Calculated properties

- Al2C2Yb (P-3m1): r2SCAN heat of formation -0.42 eV/atom
- AuGeLi2 (F-43m): PBEsol mass density 8.11 g/cm^3, DOS at the Fermi level 0.25 per eV per atom
- CPbSc2 MAX phase: r2SCAN mass density 6.83 g/cm^3, energy above the convex hull of competing phases -70 meV/atom, cohesive energy Ec 5.37 eV/atom, DOS at the Fermi level 0.51 per eV per atom
- Au2GeInLi4 (P-4m2): r2SCAN heat of formation -0.51 eV/atom
- BaSn3 (P63/mmc): r²SCAN+rVV10 solar absorptivity of a planar surface 39 %, plasmonic quality factor −ε1/ε2 at 555 nm 0.00, 555 nm reflectivity 62 %, visible light transmission (VLT) at 10 nm film thickness 22 %, ΔR between polarizations at 555 nm 27 points
- As2FeMnNa (I-4m2): r2SCAN largest atom-resolved magnetic moment 3.52 μ_B, magnetisation μ0M 0.00 T, unsigned degree of spin polarisation at EF 48 %, lowest energy among non-FM spin configurations, referenced to FM -250 meV per magnetic atom
- Pb4OSe3 (Pmmn): r2SCAN calculated Eg (direct) 1.12 eV
- LuSb2Y (P4/mmm): PBEsol bulk resistivity at room temperature 20.8 μΩ·cm
- BaSc2Te4 (Pnma): HSE06 calculated Eg (direct) 1.05 eV
- TiPtSi (Pnma): r2SCAN calculated Eg 0.00 eV
- InNaS2 (R-3m): r2SCAN mass density 3.99 g/cm^3
- ordered Hf0.5Ti0.5C (R-3m): r2SCAN heat of formation -0.99 eV/atom
- Ga2PbTe4 (I-4): a fit to the RPA's screening (on r²SCAN's bands) range-separation parameter of the model dielectric function 1.13 Å⁻¹
- EuGe2-type BaSi2: r²SCAN+rVV10 photon-energy span of the hyperbolic band 0.00 eV, C* 1, lightness L* 70, a* (redness/greenness) 1, yellowness (b*) 0.00, minimum principal-axis plasma energy ħω_p,min 3.04 eV
- K3SbS4 (Cmc21): HSE06 calculated Eg 3.39 eV
- SmBiV2O8 (I-4m2): PBEsol high-frequency dielectric constant 5.02, lowest optical phonon frequency at Γ 78 cm⁻¹, ω_max(Γ) with LO–TO splitting 929 cm⁻¹, width of the negative-permittivity region between 770 and 1250 cm⁻¹ 104 cm⁻¹
- Li2Ag5F (R-3m): r²SCAN+rVV10 magnetic moment 0.00 Bohr magnetons per atom
- hcp HPt: r2SCAN heat of formation 0.28 eV/atom
- CuLi2Se4Ta (P-42m): r2SCAN heat of formation -0.99 eV/atom
- GaTeCl (Pnnm): rev-vdW-DF2 magnetic moment 0.00 Bohr magnetons per atom
- Ca7K (Fm-3m): r2SCAN magnetic moment 0.00 Bohr magnetons per atom
- AuCu3-type Sn3Yb: anisotropic Eliashberg theory in PBEsol superconducting transition temperature from anisotropic Eliashberg theory 0.0 K
- CrSnSe2 (Cmcm): r²SCAN+rVV10 largest atom-resolved magnetic moment 3.29 μ_B, magnetisation μ0M 0.00 T, lowest energy among non-FM spin configurations, referenced to FM -193.5 meV per magnetic atom
- AsNaS2 (Pm): r2SCAN high-frequency dielectric constant ε∞ (r2SCAN) 8.31
- Ge2N4Th (I-4): r2SCAN low-frequency dielectric constant 19.3
- As2Be2Mg (P-3m1): r2SCAN (remark: without LO-TO splitting) highest Γ-point phonon frequency 486 cm⁻¹
- Tm2S3 (P21/m): HSE06 (remark: 4f levels left out) calculated Eg 1.98 eV; vs lab value: Tm2S3 (cubic): band gap 2.43 eV
- Cs2O (P-3m1): r²SCAN+rVV10 atomic volume 32.4 Å³/atom; vs lab value: Cs2O (R-3m): volume 33.10 Å³/atom (diffraction)
- Ni11P4 (P1): r2SCAN heat of formation -0.42 eV/atom
- NbTc (Pm-3m): phonons alone in r²SCAN, at 300 K electron λ_mfp(300 K) 36.0 nm
- Ag3K3P2 (R-3m): r²SCAN+rVV10 calculated Eg (direct) 1.34 eV
- KSn2Sb2 (R-3m): r²SCAN+rVV10 magnetic moment 0.00 Bohr magnetons per atom